Computed values

When NbO(AsO4) in C2 is calculated with HSE06, the calculated energy gap is 4.68 eV.
When BaBiO2I in P4/nmm is calculated with HSE06, the calculated energy gap is 2.10 eV.
We ran HSE06 on LiTiON in P-3m1 and found that its calculated energy gap is 2.07 eV.
When RbAlO2 in Fd-3m is calculated with GW (G0W0@r²SCAN), the calculated energy gap is 6.57 eV.
We ran r2SCAN on Ba2MgSn2 in Cmcm and found that its calculated energy gap is 0.00 eV.
We ran HSE06 on ZnBeO2 in Pna21 and found that its calculated energy gap is 4.82 eV.
When Sr3InP3 in Pnma is calculated with HSE06, the calculated energy gap is 1.44 eV.
When LaBe3N3 in Pm-3n is calculated with HSE06, the calculated energy gap is 2.69 eV.
We ran r2SCAN on BaMg2F6 in C2/m and found that its calculated energy gap is 7.50 eV.
When Sc5Sb3 in P4/nmm is calculated with PBEsol, the calculated energy gap is 0.00 eV.
When Er2Cu4P5 in I4/mmm is calculated with r2SCAN (remark: 4f levels left out), the calculated energy gap is 0.00 eV.
When YBiO4 in I41/amd is calculated with HSE06, the calculated energy gap is 2.55 eV.
We ran HSE06 on ZrSnSe3 in Pnma and found that its calculated energy gap is 1.19 eV. When it is measured, the band gap is 1.0 eV (orthorhombic needle-like phase, single crystal, 300 K, spectroscopic ellipsometry).
When In2O2(CO3) in Cm is calculated with HSE06, the calculated energy gap is 2.76 eV.
When ScAs in P63/mmc is calculated with HSE06, the calculated energy gap is 0.00 eV. In the lab, ScAs (Fm-3m) shows a band gap of 0 eV (metallic, no gap).
When alpha-SnS in Pnma is calculated with HSE06, the calculated energy gap is 1.18 eV. In experiments on it, the band gap is 1.09 eV (Pnma).
When BiSeI in P3m1 is calculated with r²SCAN+rVV10, the calculated energy gap is 1.38 eV. Measurements on BiSeI (Pnma) find an optical gap of 1.28 eV (optical absorption).
When Mg3V2O8 in R-3m is calculated with r2SCAN, the calculated energy gap is 3.72 eV. Experiment gives Mg3V2O8 (Cmce) an optical gap of 3.85 eV (fundamental absorption boundary, optical absorption).
When Rb2SiF6 in Fm-3m is calculated with HSE06, the calculated energy gap is 9.57 eV.
We ran r2SCAN on Zr4Nb3C3N5 in Cm and found that its calculated energy gap is 0.00 eV.
We ran r2SCAN on Sr2FeO4 in I4/mmm and found that its calculated energy gap is 0.00 eV.
When K2MgCl4 in I4/mmm is calculated with r²SCAN+rVV10, the calculated energy gap is 5.69 eV.
We ran r2SCAN on KIrGe in Cmcm and found that its calculated energy gap is 0.00 eV.
When SrCu in R-3m is calculated with r2SCAN, the calculated energy gap is 0.00 eV.
When UO2Br2 in R-3m is calculated with r²SCAN+rVV10, the calculated energy gap is 1.86 eV.
When ScO(OH) in Cmc21 is calculated with an optimally tuned hybrid, the calculated energy gap is 7.77 eV.
We ran DD-r²SCANH on BN in P-6m2 and found that its calculated energy gap is 6.85 eV. In the lab, BN (P-6m2) shows an optical gap of 6.04 eV (deep-UV cryogenic micro-photoluminescence of the exciton).
When ZnGeO3 in C2/m is calculated with HSE06, the calculated energy gap is 4.51 eV.
We ran PBE on Ir2B2O in I4/mmm and found that its calculated energy gap is 0.00 eV.
We ran HSE06 on TaO(PO4) in C2/c and found that its calculated energy gap is 5.26 eV.
When CsPd2Cu2As2 in P63/mmc is calculated with r2SCAN, the calculated energy gap is 0.00 eV.
We ran HSE06 on KLaF4 in P4/mmm and found that its calculated energy gap is 9.00 eV.